When tungsten mononitride in P63/mmc (-1.5% biaxial strain in the (0001) plane) is calculated with PBEsol, the density of states within about 0.2 eV of the Fermi level is 0.309 states/eV per atom, the energy relative to the unstrained cell is 12.32 meV/atom and the mean in-plane stress, positive in tension is -13.22 GPa.
We ran LDA on bcc cobalt metal and found that its volume is 10.3 Å³ per atom. In the lab, Co (Fm-3m) shows a volume of 11.13 Å³/atom (291 K, diffraction).
We ran AM05 on ScTaCd2As2 in F222 (on the lattice of ScTaGa2As2) and found that its density of states within about 0.2 eV of the Fermi level is 0.703 states/eV per atom.
When Ge2Hf2NiPt in P-4m2 (+2% biaxial strain in the (001) plane, other dimensions held) is calculated with r²SCAN0, the theoretical smallest direct gap is 1.666 eV.
We ran MACE-MPA-0 (machine-learned potential) on AgNi3In2 in P-6m2 and found that its formation energy is -0.05 eV per atom.
We ran PBE on an isolated sheet of germanium(II) sulfide (+0.75% uniaxial strain along a shortest lattice vector) (remark: doubtful) and found that its lattice constant b is 4.470 Å.
We ran optB88-vdW on tantalum(IV) oxide in P63/mmc and found that its volume is 12.4 Å³ per atom. In experiments on TaO2 (I41/a), the volume is 11.31 Å³/atom (diffraction).
We ran PBE on wurtzite CdS in P63mc and found that its electron effective mass is 0.12 electron masses. Experiment gives it an electron mass of 0.2 m_e (300 K).